Calculated properties

Experimentally, AsCr2 (P4/nmm) has an ordered moment of 0.4 μB (Cu2Sb type, for Cr, M(I) site). DFT-PBEsol predicts that AsCr2 [P4/nmm] (remark: doubtful) has a density of states N(E) averaged over approximately E_F ± 0.2 eV of 0.698 states/eV per atom, a spin polarization ratio near the Fermi energy of -38.31 % and a maximum atom-resolved spin moment of 1.347 μ_B.
DFT-PBEsol gives Mg6CoNi2 [P2] (+2% biaxial strain in the (001) plane) a lattice parameter a of 5.223 Å, a b of 13.36 Å, a lattice parameter c of 5.072 Å, a density of 3.497 g/cm3, an average nearest-neighbor distance ⟨d_NN⟩ of 2.622 Å and a d_min(Co–first shell) of 2.536 Å.
r2SCAN+rVV10 gives PrB6 [Pm-3m] a net magnetic moment μ of 0.34 μB/atom.
DFT-r2SCAN gives Al2CoPt [P4/mmm] a net magnetic moment μ of 0.22 μB/atom.
DFT-PBEsol gives BrCl2Tl3 [P-6m2] a formation energy from the elements of -0.91 eV atom⁻¹.
PBE+U predicts that AgGdO8W2 [C2/m] has a formation energy from the elements of -2.37 eV atom⁻¹.
PBE+U predicts that CaMnO2 [C2/m] (-2.4% (001) biaxial strain) has a maximum atom-resolved spin moment of 4.287 μ_B.
DFT-PBEsol gives Ga2ScTa [Pmmm] a density of states N(E) averaged over approximately E_F ± 0.2 eV of 0.617 states/eV per atom and an average electron speed at the Fermi level of 4.221 10⁵ m/s.
DFT-r2SCAN predicts that GeSSnTe [P4/mmm] (under 4 GPa pressure) has a lattice parameter a of 4.154 Å, a lattice parameter c of 5.723 Å, a density of 5.901 g/cm3 and an average nearest-neighbor distance ⟨d_NN⟩ of 2.861 Å.
rev-vdW-DF2 predicts that HfTe2 [P-3m1] (remark: without LO-TO splitting) has a highest-frequency Γ mode without LO–TO splitting of 170 1/cm.
DFT-PBE predicts that C2Ni2Pd [Cmcm] has a maximum atom-resolved spin moment of 0.000 μ_B.
DFT-PBEsol predicts that CN4Ti3V2 [R3m] (under 6 GPa pressure) has a lattice parameter a of 2.928 Å, a lattice parameter c of 35.86 Å, a density of 5.867 g/cm3, an average nearest-neighbor distance ⟨d_NN⟩ of 2.059 Å, a d_min(N–first shell) of 2.040 Å and a longest N bond length in the first coordination shell of 2.099 Å.
DFT-PBEsol gives FeInNP [Pmm2] (+1.5% (001) biaxial strain) a longest Fe bond length in the first coordination shell of 1.851 Å and a strain along the (001) plane normal of -1.729 %.
rVV10 gives alpha-germanium selenide a Hill shear modulus of 15.03 GPa, a Young's modulus E in the Hill approximation of 38.42 GPa and a Poisson's ratio (Voigt–Reuss–Hill average) of 0.278.
DFT-PBE gives HfO8Ti3 [C2/m] (uniaxial [001] strain of +0.75%) a lattice parameter a of 9.337 Å, a b of 6.074 Å, a lattice parameter c of 4.743 Å, a density of 5.558 g/cm3, an average nearest-neighbor distance ⟨d_NN⟩ of 1.974 Å and a d_min(Ti–first shell) of 1.951 Å.
DFT (LDA) predicts that MgSe2Zn [R-3m] (under 1.5 GPa pressure) has an atomic volume of 18.3 A^3/atom.
DFT-PBEsol predicts that VSnAs2Cl2 [P2/m] (at 0.5 GPa) has a net magnetic moment μ of 0.15 μB/atom.
DFT (LDA) gives Co7CuTa4 [C2/m] (under biaxial strain of +1% in the (100) plane, other dimensions fixed) a density of states N(E) averaged over approximately E_F ± 0.4 eV of 1.373 states/eV per atom.
DFT-PBEsol gives AlAu2BiO4 [P-3m1] an atomic volume of 13.7 A^3/atom.
DFT-r2SCAN gives Cs2NbO6Ta [Pmm2] (-2.4% (001) biaxial strain) (remark: doubtful) an average electron effective mass of 0.56 m₀.
PBE+D3(BJ) predicts that AlB2Sb3 [P3m1] has a density of states N(E) averaged over approximately E_F ± 0.4 eV of 0.401 states/eV per atom.
PET-OMat-S+D3(BJ) (machine-learned potential) gives Ga3In2Sb5 [I-4m2] (+0.8% (001) biaxial strain) an atomic volume of 31.4 A^3/atom.
PET-MAD-S 1.6 (machine-learned potential) gives Ge3Si2Sn [Cm] (Cm ordered phase, 50% dissimilar pairs) an energy measured from that of the Cm ordering with an unlike-pair fraction of 44% of -12.21 meV atom⁻¹.
DFT-PBE predicts that BiLiO6Ti2 [R3] (+1.5% (0001) biaxial strain) has an orientationally averaged effective hole mass (harmonic average) of 2.038 m₀.
DFT (LDA) predicts that ClILiNa [R3m] (under 1 GPa pressure) has a calculated electronic band gap of 3.14 eV.
DFT-PBEsol predicts that SbFeO3 [R3c] (remark: not the ground state) has an atomic volume of 12.5 A^3/atom.
Experimentally, unstrained SiC (4H, P63mc) has a band gap of 3.26 eV (300 K). GFN1-xTB (tight binding) gives 4H-SiC [P63mc] (-1% biaxial strain in the (10-10) plane) a calculated electronic band gap of 2.39 eV.
Experiment gives BeTe (F-43m) a highest zone-centre phonon of 461 cm⁻¹ (film, Raman scattering). DFT-PBE gives wurtzite BeTe [P63mc] (-3.6% biaxial strain in the (0001) plane, other dimensions held) (remark: without LO-TO splitting) a highest-frequency Γ mode without LO–TO splitting of 529 1/cm.
DFT-PBEsol gives Ga4SSeTe2 [Cm] a first-shell ⟨d⟩ at the Ga site of 3.233 Å.
PET-OMAD-S (machine-learned potential) predicts that Cs4Si3S3 [Fmm2] has an atomic volume of 33.8 A^3/atom.
DFT (LDA) predicts that Fe2MnNi3 [P2/m] has a net magnetic moment μ of 1.27 μB/atom.
Experiment gives BaS2Sn (monoclinic, P21/c) a = 6.092, b = 12.162, c = 6.246 Å (P21/c setting, powder XRD, on the paper's own axes). Experiment gives unstrained BaS2Sn (monoclinic, P21/c) a density of 4.6298 g/cm³ (X-ray density). DFT-r2SCAN gives BaS2Sn [P21/c] (uniaxial [010] strain of +2%) a lattice parameter a of 6.125 Å, a b of 12.57 Å, a lattice parameter c of 6.292 Å, a density of 4.419 g/cm3, an average nearest-neighbor distance ⟨d_NN⟩ of 2.712 Å and a d_min(Ba–first shell) of 3.166 Å.